First-principles data

[PBEsol] LiNa₅Se₆ in P6̄2m, No. 189, under an applied pressure of 1.5 GPa: V/N = 23.1 Å³/atom
[PET-OMat-S+D3(BJ) (machine-learned potential)] ZnHg₂Te₃ in C2, No. 5, +0.5% uniaxial strain parallel to [100]: V/N = 28.9 Å³/atom
[MACE-MPA-0 (machine-learned potential)] NiCoLa₂S₆ in R3̄, No. 148: V/N = 18.8 Å³/atom
[PET-MAD-S 1.6 (machine-learned potential)] WHfO₄ in P4/mmm, No. 123: V/N = 10.3 Å³/atom
[rSCAN] cubic TiSrO₃, -1% uniaxial strain parallel to [110]: V/N = 11.9 Å³/atom [measured: unstrained TiSrO3 (Pm-3m): volume 11.91 Å³/atom (diffraction)]
[LDA] CuAgZr₂Si₄ in P4̄m2, No. 115, -0.5% uniaxial strain parallel to [110]: V/N = 15.5 Å³/atom
[PBE] TmVMn4Fe7 in Imm2: V/N = 12.4 Å³/atom
[PBE] NbCu₃Se₂S₂ in Cmm2, No. 35, +1% biaxial strain parallel to (001): V/N = 22.7 Å³/atom
[TPSS] AlN in Fm3̄m, No. 225: V/N = 8.4 Å³/atom [measured: AlN (P63mc): volume 10.43 Å³/atom (diffraction)]
[LDA] CoFeCrSi in F4̄3m, No. 216, under an applied pressure of 10 GPa (remark: doubtful): V/N = 10.1 Å³/atom
[PBEsol] FeCaSi₂O₆ in C2/c, No. 15: V/N = 11.0 Å³/atom [measured: volume 11.25 Å³/atom (diffraction)]
[PBE] GeSi₄C₄Sn in R3m, No. 160, +0.8% biaxial strain parallel to (0001): V/N = 13.5 Å³/atom
[PBEsol] Ti₂SiO₆ in C2, No. 5, -1% uniaxial strain parallel to [001]: V/N = 16.7 Å³/atom
[PBEsol+U] tetragonal CdCu₂GeSe₄, -2.4% biaxial strain parallel to (001): V/N = 22.3 Å³/atom
[PBE] Zr₂N₂O in Cc, No. 9: V/N = 13.1 Å³/atom
[PBE] PbFe₆Y₁₂ in Im3̄, No. 204: V/N = 24.6 Å³/atom
[SCAN] MoWNb in P3m1, No. 156: V/N = 16.3 Å³/atom
[PBEsol] SnGeSi14 in P-42m, -3% uniaxial strain along [100]: V/N = 20.7 Å³/atom
[PBEsol] In₃PAs₂ in P3m1, No. 156: V/N = 27.3 Å³/atom
[PBE] RbK₅S₆ in Amm2, No. 38, -1.5% biaxial strain parallel to (100): V/N = 31.7 Å³/atom
[PBE] In₂Ba₃O₅F₂ in I4/mmm, No. 139: V/N = 17.7 Å³/atom
[SevenNet-0 (machine-learned potential)] MoNbV₂O₈ in Cmmm, No. 65: V/N = 11.4 Å³/atom
[PET-OMat-S+D3(BJ) (machine-learned potential)] AlBNP in P6̄m2, No. 187, -2% biaxial strain parallel to (0001): V/N = 13.5 Å³/atom
[PBEsol] Al₅Nb₃ in Pmmm, No. 47: V/N = 16.0 Å³/atom
[PET-MAD-S 1.6 (machine-learned potential)] SbTe₃ in R3m, No. 160, under an applied pressure of 8 GPa (remark: doubtful: it relaxed to a cell whose proportions differ from the given one's by over 8%): V/N = 27.4 Å³/atom
[PET-OMat-S (machine-learned potential)] cubic AlLaO₃ in Pm3̄m, No. 221: V/N = 11.1 Å³/atom [measured: volume 11.11 Å³/atom (diffraction)]
[Tersoff (force field)] ordered Si₀.₅Ge₀.₅ in P3m1, No. 156, -3% biaxial strain parallel to (112̄0): V/N = 20.4 Å³/atom
[PET-OMAD-S (machine-learned potential)] ordered InAs₀.₅P₀.₅ in P4̄m2, No. 115: V/N = 26.8 Å³/atom
[SevenNet-0 (machine-learned potential)] SnZn₂GeO₆ in R3, No. 146: V/N = 10.8 Å³/atom
[PBEsol] Hf₄CN₃ in Cmmm, No. 65: V/N = 11.6 Å³/atom
[PBE+D4] In5P4As in I-4m2, +1.5% biaxial strain in the (001) plane: V/N = 26.7 Å³/atom
[r²SCAN] Sn₂Au₃Ni₃ in R3̄m, No. 166, -1.5% biaxial strain parallel to (112̄0): V/N = 16.1 Å³/atom